Computed values

HSE06 gives γ-silver(I) iodide a calculated bandgap of 2.50 eV. In experiments on it, the band gap is 2.8 eV (zincblende).
r2SCAN gives Mn4Fe5Ga2Ge3 in Cmmm a largest atom-resolved magnetic moment of 3.53 μ_B, a saturation magnetisation μ_0M_s of 0.00 T, a magnitude of the spin polarization at the Fermi level of 0.0 % and an energy by which FM order is favored over the best competing order of -16 meV per magnetic atom.
r2SCAN gives Ta4VC5 in I4/m a V/N of 10.8 A^3/atom.
r2SCAN+rVV10 gives the (001) surface of alpha-ZrNI in Pmmn an ionisation potential from a semi-local functional of 6.11 eV and an electron affinity χ from a semilocal functional of 4.45 eV.
VASP (PBE) gives the Si(111) surface with 2/3 ML H and 1/3 ML OH at a strain of −2% (remark: counted from the hydrogen-terminated face) a surface stress increment of 0.0445 N/m.
r2SCAN+rVV10 gives the (100) surface of LaBS3 in Pna21 an E_vac − E_VBM of 5.85 eV.
r2SCAN+rVV10 gives CsNa2YCl6 in P21 a V/N of 27.8 A^3/atom.
an estimate of Ce³⁺'s light (PBEsol ΔSCF and a learned potential's force constants, scaled to measurement) gives YAcF6 in P-6 a predicted energy of the 5d–4f luminescence of Ce³⁺ of 4.87 eV.
PBE predicts that CsPt2Ge2 in Fmmm has a magnetic moment per atom of 0.00 μB per atom.
Band-to-band tunnelling model with HSE06 gap and PBE momentum matrix elements predicts that 20 µm of 2H-BP, doped to 2e15 cm⁻³ (remark: an upper limit) has a log₁₀ of the tunnelling current density J_t at the breakdown voltage of -20 A/cm².
LDA predicts that rhodium vanadate (RhVO4) in Pnma has a ρ of 5.22 g/cm3.
r2SCAN+rVV10 gives GdBrCl2 in P21/m (remark: the magnetic order is undecided) a magnetic moment per atom of 1.75 μB per atom.